First-principles data

When tetragonal Ga2Au in #123 is calculated with PET-OMat-S (machine-learned potential) (remark: without LO-TO splitting), the highest phonon wavenumber at q = 0 (without LO–TO splitting) is 248 cm^-1.
We ran DFT (PBEsol) on tetragonal Co2WTi in #123 and found that its ΔH_f is -0.15 eV atom⁻¹.
We ran PET-MAD-S 1.6 (machine-learned potential) on rhombohedral Al2CS in #166 and found that its bulk modulus B_0 is 142 GPa.
When orthorhombic hafnium titanate in #18 (-3% biaxial strain in the (001) plane) is calculated with DFT (PBE), the mean atomic volume is 11.1 Å³/atom.
When hexagonal Cd2AsCl in #187 is calculated with DFT (r2SCAN), the density is 5.749 g/cc, the average nearest-neighbor distance is 2.830 Å, the lattice parameter a is 4.068 Å, the unit-cell edge length c is 6.756 Å and the average Cl-site bond length (6 nearest neighbors) is 3.037 Å.
We ran PET-MAD-S 1.6 (machine-learned potential) on trigonal Al2InScN4 in #156 and found that its frequency of the lowest Γ-point optical mode (negative values denote imaginary frequencies) is 88.15 cm^-1.
In experiments on unstrained KNbO3 (P4mm), the volume is 12.98 Å³/atom (diffraction). We ran DFT (PBEsol) on cubic potassium metaniobate in #221 (-2% biaxial strain in the (001) plane) and found that its mean atomic volume is 12.3 Å³/atom.
As measured, ScAlO3 (Pnma) has a volume of 9.30 Å³/atom (diffraction). We ran rigid-ion Morse (force field) on ScAlO3 in R32 (R32 order with 88% unlike pairs) and found that its mean atomic volume is 10.1 Å³/atom.